Crystal  Space group  System  Method  Remark  Result  experimental value
LiSbSe2  Cm  -3% biaxial strain parallel to (001)  DFT-LDA  doubtful  energy relative to the unstrained cell 19.46 meV/atom  -
La2AuGe3Si3  Amm2  at 2 GPa  DFT (PBEsol)  -  calculated band gap 0.00 eV  -
Sn2Cd4Se3Te3  Cm  -  MACE-MPA-0 (machine-learned potential)  -  shear modulus (Hill average) 12.33 GPa; Young's modulus (Hill average) 32.20 GPa  -
NiCo2Al6  P4/mmm  at 4 GPa  PET-OMat-S (machine-learned potential)  -  volume 14.5 Å³ per atom  -
rock-salt calcium selenide  Fm-3m  shear strain of +3.38% between the [001] and [110] directions  B3PW91  -  calculated smallest direct gap 4.366 eV  unstrained CaSe (Fm-3m): smallest direct gap = 4.9 eV
HfMo3N4  P-3m1  -  optB88-vdW  -  density of states within about 0.2 eV of the Fermi level 0.373 states/eV per atom  -
CdZnSSe  Pmm2  +2.25% biaxial strain parallel to (100)  Stillinger-Weber (force field)  -  volume 24.4 Å³ per atom  -
TiZr2Se6  Immm  -  HSE06 hybrid DFT  -  calculated band gap 0.00 eV  -
ScInBi2O6  R3  shear strain of +4.5% between the [0001] and [11-20] directions  HSE03  -  calculated band gap 3.87 eV  -
Li2Mg2CO  R3m  -  DFT (PBEsol)  -  lattice constant a 3.669 Å; lattice constant c 17.44 Å; density 2.217 g/cm³; mean distance to the nearest neighbour 2.150 Å; shortest distance from C to its first shell of neighbours 2.054 Å; longest distance from C to its first shell of neighbours 2.201 Å  -
ordered Sn0.0625Ge0.0625Si0.875  P-4m2  -  TPSS  -  hole mass (harmonic mean over directions) 0.219 m_e  -
AuPd2NiSi4  Pm  -  DFT (PBEsol)  -  density 8.344 g/cm³; mean distance to the nearest neighbour 2.385 Å; lattice constant a 8.104 Å; lattice constant b 3.512 Å; lattice constant c 8.154 Å; β of the conventional cell 95.08 °  -
ringwoodite (magnesium orthosilicate)  -  uniaxially strained by -2.4% along [110], zero transverse strain  DFT (PBEsol)  -  energy relative to the unstrained cell 6.526 meV/atom; uniaxial stress, positive in tension -8.985 GPa  -
Sc3In2Al3N8  Cm  ordered, space group Cm, 50% unlike pairs  DFT (PBEsol)  -  density 5.471 g/cm³; mean distance to the nearest neighbour 2.089 Å; lattice constant a 9.785 Å; lattice constant b 4.447 Å; lattice constant c 8.673 Å; β of the conventional cell 116.3 °  -
TaNb2C3  P2/m  -  r2SCAN meta-GGA  -  mean distance from the C site to its 6 nearest neighbours 2.238 Å  -
w-boron nitride  -  uniaxially strained by -3% along [11-20], zero transverse strain  DFT (PBEsol)  -  mean distance to the nearest neighbour 1.534 Å; shortest distance from N to its first shell of neighbours 1.534 Å; longest distance from N to its first shell of neighbours 1.572 Å  -
AgCuAl3  R3m  -  MACE-MPA-0 (machine-learned potential)  -  formation energy -0.02 eV per atom  -
ordered Ga0.25Al0.75Sb  P-4m2  -  PET-MAD-S 1.6 (machine-learned potential)  -  elastic constant C44 34.94 GPa  -
CoNiSi2  P21  -  WC  -  density of states within about 0.2 eV of the Fermi level 0.418 states/eV per atom  -
VPtSSe3  Pm  -  DFT (PBE)  -  largest spin moment on one atom 1.090 μB  -
HfNbO4  P-4m2  [100] axis strained uniaxially by +1.5%  PET-OMat-S (machine-learned potential)  -  energy relative to the unstrained cell 1.901 meV/atom; uniaxial stress, positive in tension 3.507 GPa  -
SrCd2F6  P-3m1  -  revPBE+D3(BJ)  doubtful  hole mass (harmonic mean over directions) 4.342 m_e  -
Mo3ReS8  Pmm2  -3% biaxial strain parallel to (010)  optB86b-vdW  -  density of states within about 0.4 eV of the Fermi level 0.218 states/eV per atom  -
K2SeO  P63mc  -  SevenNet-l3i5 (machine-learned potential)  doubtful: it relaxed to a cell whose proportions differ from the given one's by over 8%  lowest optical phonon at the zone centre (negative if imaginary) -65.21 cm⁻¹  -
Ba2Mn2Sb3Bi  I4mm  -1.5% biaxial strain in the (001) plane  PET-OMat-S (machine-learned potential)  -  energy relative to the unstrained cell 2.347 meV/atom; mean in-plane stress, positive in tension -0.831 GPa  -
Au2Na  Fd-3m  [110] axis strained uniaxially by +1.5%  DFT (PBE)  -  density 11.02 g/cm³; mean distance to the nearest neighbour 2.958 Å; shortest distance from Na to its first shell of neighbours 3.266 Å; longest distance from Na to its first shell of neighbours 3.459 Å; mean transverse strain -0.456 %  -
CuIn  R-3m  at 5 GPa  PET-MAD-S 1.6 (machine-learned potential)  -  volume 16.6 Å³ per atom  -
Pb2SnTiO6  Fm-3m  -0.75% biaxial strain parallel to (001)  DFT (PBE)  -  hole mass (harmonic mean over directions) 0.483 m_e  -
Li2Se  Fm-3m  -  DFT-LDA  -  Poisson's ratio (Hill average) 0.198; longitudinal speed of sound in a polycrystal 5.034 km/s; transverse speed of sound in a polycrystal 3.090 km/s; elastic Debye temperature 396.8 K  -
ReC2  P63/mmc  lattice fixed to that of ReB2  r2SCAN meta-GGA  -  density of states within about 0.2 eV of the Fermi level 0.542 states/eV per atom  -
TiSn3S7Se  -  sheet  HSE03  -  calculated band gap 1.08 eV  -
LiYO2  I41/amd  on the lattice of LiInO2  TPSS  -  electron effective mass 0.69 electron masses  -